Sm4O4Se3 (Amm2): calculated and measured properties

Volume. Calculations give 19.2 Å³/atom with r2SCAN, 18.95 Å³/atom with r²SCAN+rVV10 and 19.52 Å³/atom with PBE. Experiment gives 19.02 Å³/atom (293 K, diffraction).